Simulation summary

bismuth niobate (BiNbO4) [C2/c] by DFT-r2SCAN -> elastic shear modulus 65.6 GPa, modulus of elasticity 164 GPa, negative ratio of transverse to axial strain 0.25, density ρ 7.26 g/cc, inverse volume compressibility 109 GPa, universal anisotropy 1.3 [measured: BiNbO4 (phase not stated): density = 7.297 g/cm³ (from XRD lattice parameters)]
C20H30N10P2PtS2 [P-1] by r2SCAN+rVV10 -> elastic shear modulus 5.3 GPa, modulus of elasticity 14.1 GPa, negative ratio of transverse to axial strain 0.33, density ρ 2.04 g/cc, inverse volume compressibility 13.7 GPa, universal anisotropy 3.0
AgYBaF6 [P-31c] by DFT-r2SCAN -> elastic shear modulus 10.8 GPa, modulus of elasticity 30.2 GPa, negative ratio of transverse to axial strain 0.39, density ρ 4.27 g/cc, inverse volume compressibility 45.4 GPa, universal anisotropy 3.0
MnCoN2 [I-42d] by DFT-r2SCAN -> elastic shear modulus 58.5 GPa, modulus of elasticity 157 GPa, negative ratio of transverse to axial strain 0.35, density ρ 5.74 g/cc, inverse volume compressibility 170 GPa, universal anisotropy 1.1
HfTiMoNi [P4mm] by DFT-r2SCAN -> elastic shear modulus 53.3 GPa, modulus of elasticity 144 GPa, negative ratio of transverse to axial strain 0.35, density ρ 10 g/cc, inverse volume compressibility 164 GPa, universal anisotropy 0.35
Zn8Mg3Sr3 [Immm] by DFT-r2SCAN -> elastic shear modulus 25.1 GPa, modulus of elasticity 63.5 GPa, negative ratio of transverse to axial strain 0.27, density ρ 4.66 g/cc, inverse volume compressibility 45.0 GPa, universal anisotropy 0.79
ZnPd2Mn [I4/mmm] by DFT-r2SCAN -> elastic shear modulus 62.1 GPa, modulus of elasticity 164 GPa, negative ratio of transverse to axial strain 0.32, density ρ 9.64 g/cc, inverse volume compressibility 151 GPa, universal anisotropy 0.97
Y4AgBiS8 [R3m] by r2SCAN+rVV10 -> elastic shear modulus 17.2 GPa, modulus of elasticity 47.4 GPa, negative ratio of transverse to axial strain 0.38, density ρ 4.24 g/cc, inverse volume compressibility 63.6 GPa, universal anisotropy 0.57
Au4RhY5 [P4/mmm] by DFT-r2SCAN -> elastic shear modulus 34.1 GPa, modulus of elasticity 91.8 GPa, negative ratio of transverse to axial strain 0.35, density ρ 9.89 g/cc, inverse volume compressibility 98.8 GPa, universal anisotropy 0.03
rock-salt manganese mononitride by DFT-r2SCAN -> elastic shear modulus 130 GPa, modulus of elasticity 322 GPa, negative ratio of transverse to axial strain 0.24, density ρ 6.23 g/cc, inverse volume compressibility 204 GPa, universal anisotropy 0.04 [measured: MnN (I4/mmm): bulk modulus = 173 GPa (powder, X-ray diffraction in a diamond anvil cell)]
GaCu3S4 [I-42m] by DFT-r2SCAN -> elastic shear modulus 26.5 GPa, modulus of elasticity 72.4 GPa, negative ratio of transverse to axial strain 0.36, density ρ 4.50 g/cc, inverse volume compressibility 88.3 GPa, universal anisotropy 1.4
Cu2ThSi2 [I4/mmm] by DFT-r2SCAN -> elastic shear modulus 79.2 GPa, modulus of elasticity 199 GPa, negative ratio of transverse to axial strain 0.26, density ρ 8.35 g/cc, inverse volume compressibility 138 GPa, universal anisotropy 0.17
TaRhIrCu [F-43m] by DFT-r2SCAN -> elastic shear modulus 68.9 GPa, modulus of elasticity 190 GPa, negative ratio of transverse to axial strain 0.38, density ρ 15.6 g/cc, inverse volume compressibility 266 GPa, universal anisotropy 6.0
RhZr2 [I4/mmm] by DFT-r2SCAN -> elastic shear modulus 54.2 GPa, modulus of elasticity 144 GPa, negative ratio of transverse to axial strain 0.33, density ρ 8.20 g/cc, inverse volume compressibility 141 GPa, universal anisotropy 0.09
Ca4Pd2PtAg [R-3m] by DFT-r2SCAN -> elastic shear modulus 26.3 GPa, modulus of elasticity 68.6 GPa, negative ratio of transverse to axial strain 0.31, density ρ 6.34 g/cc, inverse volume compressibility 59.4 GPa, universal anisotropy 0.01
AlZn4Ag4 [I4/mmm] by DFT-r2SCAN -> elastic shear modulus 31.7 GPa, modulus of elasticity 86.6 GPa, negative ratio of transverse to axial strain 0.36, density ρ 8.56 g/cc, inverse volume compressibility 106 GPa, universal anisotropy 4.0